DFT results

According to LDA, ScYAl2O6 in I-42m has a theoretical density of 5.011 g/cc, a mean nearest-neighbor separation of 1.920 Å, an a of 5.091 Å, a cell length c of 7.256 Å and an average Y-site bond length (8 nearest neighbors) of 2.427 Å.
According to PET-OMat-S (machine-learned potential), AlVC2 in P3m1 (-2% uniaxial strain along [0001]) has an average volume per atom of 10.6 Å3/atom.
At the PBE level, Ge4SnS3Te2 in I4mm shows an average volume per atom of 25.2 Å3/atom.
According to PBE, Hf5C2N3 in R-3m has a theoretical density of 13.17 g/cc, a mean nearest-neighbor separation of 2.280 Å, an a of 3.248 Å and an average Hf-site bond length (6 nearest neighbors) of 2.295 Å.
According to SevenNet-l3i5+D3(BJ) (machine-learned potential), a 2D form of HfTe2I2 has an enthalpy of formation of -0.74 eV/atom.
At the PBEsol level, CoNiTi2O6 in R3 (+1.5% uniaxial strain along [0001], other dimensions held) shows a mean nearest-neighbor separation of 1.909 Å, a shortest Ti nearest-neighbour distance of 1.876 Å and a longest Ti bond length in the first coordination shell of 2.105 Å.
At the HSEsol level, orthorhombic LaScO3 in Pnma (-1% biaxial strain in the (001) plane) shows a computed electronic band gap of 5.80 eV. Measurements on unstrained LaScO3 (Pnma) find a band gap of 6.0 eV (onset of optical conductivity).
At the r2SCAN level, TiMoN2 in P-6m2 (remark: without LO-TO splitting) shows an ω_max(Γ) of 652 cm-1.
At the r2SCAN level, La6PbSn in P4/mmm shows an average volume per atom of 32.5 Å3/atom.
At the LDA level, MgZn2Se3 in P3m1 shows an average volume per atom of 23.1 Å3/atom.
At the mBJ level, Mg3ZnS2Se2 in P3m1 (using the Cd3ZnS2Se2 cell parameters) shows an electron band mass of 0.31 mₑ.
According to PBE+D3(BJ), AgBiO2 in R-3m (+1.5% biaxial strain parallel to (0001)) has a hole effective mass m_h* harmonically averaged over directions of 1.511 mₑ, an energy difference ΔE with respect to the unstrained lattice of 2.686 meV per atom and an average in-plane stress (tensile positive) of 1.534 GPa.
According to PBEsol, CeLi2P2 in P4/nmm (using the CeRh2P2 cell parameters) has an average DOS within approximately ±0.2 eV of the Fermi level of 1.359 states/eV per atom, a spin polarisation of the electronic states near the Fermi level of 84.65 % and a maximum spin magnetic moment on a single atom of 0.745 μ_B.
According to LDA, MoSiC2 in P3m1 (under 8 GPa) has an average DOS within approximately ±0.4 eV of the Fermi level of 0.385 states/eV per atom.
According to RPBE+D3, AgSn2 in P6/mmm has an average DOS within approximately ±0.2 eV of the Fermi level of 0.425 states/eV per atom.
According to PBEsol, MnFeCo6 in P4/mmm (remark: doubtful) has a magnetic moment of 1.19 μB per atom.